{"formula": "AlMoNb", "sg": "Imma, orthorhombic", "xc": "PBEsol", "bulk modulus K [GPa]": 192}
{"formula": "HNaS", "sg": "I4/m, tetragonal", "xc": "PBEsol", "static dielectric constant": 10.4}
{"formula": "Cu4Te4Zr", "sg": "I-42m, tetragonal", "xc": "PET-OMAD-S (machine-learned potential)", "bulk modulus K [GPa]": 58}
{"formula": "AsIn3PSb", "sg": "Cm, monoclinic", "xc": "SevenNet-0 (machine-learned potential)", "volume per atom [Å^3/atom]": 30.7}
{"formula": "RbFe2As2", "sg": "I4/mmm", "xc": "HSE06", "magnetic moment per atom [μ_B/atom]": 0.91}
{"formula": "F6GeLi2", "sg": "P-31m, trigonal", "measured": "F6GeLi2 (P321): volume 10.48 Å³/atom (diffraction)", "xc": "vdW-DF2", "volume per atom [Å^3/atom]": 10.3}
{"formula": "ordered InAs0.25Sb0.75", "sg": "P3m1, trigonal", "xc": "PET-OMat-S (machine-learned potential)", "E_f [eV atom⁻¹]": -0.13}
{"formula": "AsClSe", "sg": "P63mc, hexagonal", "xc": "GAM", "remark": "doubtful: it includes the strain energy of another functional's geometry", "E_f [eV atom⁻¹]": -0.28}
{"formula": "LaGaF6", "sg": "Fm-3m", "xc": "BEEF-vdW", "E_f [eV atom⁻¹]": -3.47}
{"formula": "Lu2O7Si2", "sg": "C2/m, monoclinic", "measured": "optical gap 7.15 eV (10 K, exciton peak in synchrotron VUV luminescence excitation)", "xc": "LDA", "calculated minimum direct band gap [eV]": 4.540}
{"formula": "As2Ga7Sb5", "sg": "R3m, rhombohedral", "xc": "r2SCAN", "remark": "without LO-TO splitting", "highest-frequency Γ mode without LO–TO splitting [cm-1]": 252}
{"formula": "KNaTe2Zn", "sg": "I-4m2, tetragonal", "xc": "vdW-DF3-opt1", "calculated minimum direct band gap [eV]": 0.985}
{"formula": "NbBSe", "sg": "R-3m", "case": "+1.5% uniaxial strain along [1-100]", "xc": "HSE06+D3(BJ)", "calculated energy gap [eV]": 0.00}
{"formula": "NbW3", "sg": "Pmm2, orthorhombic", "xc": "r2SCAN", "remark": "doubtful", "mean density of states in a window of roughly ±0.2 eV centred on EF [states/eV per atom]": 0.689}
{"formula": "AgCuLa2Si2", "sg": "P-6m2, hexagonal", "xc": "r2SCAN", "E_f [eV atom⁻¹]": -0.63}
{"formula": "CsF3Sn", "sg": "R3c, rhombohedral", "xc": "SevenNet-0 (machine-learned potential)", "E_f [eV atom⁻¹]": -2.50}
{"formula": "Br6Cs2Pb", "sg": "Fm-3m, cubic", "xc": "HSE06", "calculated minimum direct band gap [eV]": 1.576}
{"formula": "In2NbZn", "sg": "P4/mmm, tetragonal", "xc": "MACE-MPA-0 (machine-learned potential)", "E_f [eV atom⁻¹]": 0.06}
{"formula": "ZrTi2GeO8", "sg": "I-4", "case": "on the lattice of Hf2ZrGeO8", "xc": "PBEsol", "lowest zone-center optical phonon frequency (negative if imaginary) [cm-1]": 93.03}
{"formula": "Al3Ta2", "sg": "C2/m, monoclinic", "case": "using the V2Al3 cell parameters", "xc": "PBEsol", "electron-phonon resistivity at 300 K [micro-ohm cm]": 24.3}
{"formula": "Cd3Zn3S2Te4", "sg": "Cm", "case": "+1.5% biaxial strain in the (001) plane, other dimensions held", "xc": "r2SCAN", "E_strain [meV atom⁻¹]": 4.410, "mean biaxial stress (tension positive) [GPa]": 1.592}
{"formula": "Pt3Rh", "sg": "P4/mmm, tetragonal", "xc": "r2SCAN", "ρλ product along [001] [10⁻¹⁶ Ω m²]": 4.557}
{"formula": "PtS2Se4Zr2", "sg": "P3m1, trigonal", "xc": "rVV10", "c44 [GPa]": 13.98, "isotropic Poisson ratio (VRH)": 0.237}
{"formula": "AlCu2Pt", "sg": "I-4m2, tetragonal", "xc": "PBEsol", "Debye temperature from elastic constants [K]": 323.5}